First-principles data

With GGA-PBE, we obtain for hafnium nickel silicide (HfNiSi) [F-43m] a bulk modulus B_0 of 155 GPa. Calculations on hafnium chromium nitride (Hf5CrN6) [P4/mmm] with MACE-MPA-0 (machine-learned potential) yield a bulk modulus B_0 of 269 GPa. With PET-OMat-S+D3(BJ) (machine-learned potential), we obtain for alpha-AlF3 [R-3c] (on the lattice of GaF3) a bulk modulus B_0 of 26 GPa. As measured, unstrained AlF3 (R-3c) has a bulk modulus of 53.06 GPa (powder, 295 K, diamond-anvil X-ray diffraction). Calculations on Na2CrO2 [Immm] with SevenNet-l3i5 (machine-learned potential) yield a bulk modulus B_0 of 54 GPa. With GGA-PBE, we obtain for yttrium aluminum nitride (YAlN2) [P3m1] a bulk modulus B_0 of 132 GPa. With GGA-PBE, we obtain for WC-type VN a bulk modulus B_0 of 332 GPa. Measurements on VN (Fm-3m) find a bulk modulus of 268 GPa (single crystal, film, Voigt-Reuss-Hill average of measured single-crystal elastic constants). Calculations on niobium tantalum nitride (NbTaN2) [P-6m2] with PET-OMat-S (machine-learned potential) yield a bulk modulus B_0 of 332 GPa. Calculations on hcp Zn [P6_3/mmc] with GGA-PBEsol yield a bulk modulus B_0 of 87 GPa. Experiment gives it a bulk modulus of 70 GPa (hexagonal).